| formula | space group | case | experiment | method | calculated band gap [eV] |
|---|---|---|---|---|---|
| tetragonal Bi2Pd | - | - | band gap = 0 eV (β, a metal, no gap) | DFT-HSE06 | 0.0 |
| monoclinic cesium thallium indium chloride Cs2TlInCl4 | #10 | - | - | DFT-HSE06 | 3.8 |
| cubic tin phosphide Sn3P4 | #215 | - | - | DFT-PBEsol | 0.6 |
| rhombohedral lead tin selenide Pb3SnSe4 | #166 | biaxial ε∥ = -1%, (0001) plane | - | GW (G₀W₀@r²SCAN) | 0.3 |
| FeSi-type ruthenium monosilicide | - | uniaxial [001] strain of +3%, laterally clamped | unstrained RuSi (P213): band gap = 0.31 eV (activated resistivity) | DFT-r2SCAN | 0.2 |
| ReAlGe | P4/nmm | on the lattice of ReAlSi | - | LAK | 0.5 |
| orthorhombic perovskite lanthanum scandium oxide | - | biaxial ε∥ = -0.8%, (001) plane | unstrained LaScO3 (Pnma): band gap = 6.0 eV (onset of optical conductivity) | GW (G₀W₀@HSE06) | 6.8 |
| triclinic I2Cl | #1 | - | - | HSE06+D3(BJ) | 2.4 |
| monoclinic ScIn2S4Br | #12 | - | - | DFT-HSE06 | 1.2 |
| Ba3Sr3S2Se4 | Cm | - | - | Hartree-Fock | 8.8 |
| orthorhombic Mo-Pt compound MoPt | #38 | - | - | AM05 | 0.0 |
| tetragonal Ba2SSe | #123 | keeping the Sr2SSe lattice | - | optB88-vdW | 1.7 |
| Mg6ZnO7 | I4/mmm | - | - | WC | 2.9 |
| orthorhombic Ti-Li-Cu compound Ti4LiCu | #65 | - | - | WC | 0.0 |
| tetragonal In-Ga-Sn compound InGaSn2 | #123 | - | - | HISS | 0.0 |
| trigonal Sb3GaP4 | #156 | keeping the In3GaP4 lattice | - | HISS+SOC | 0.0 |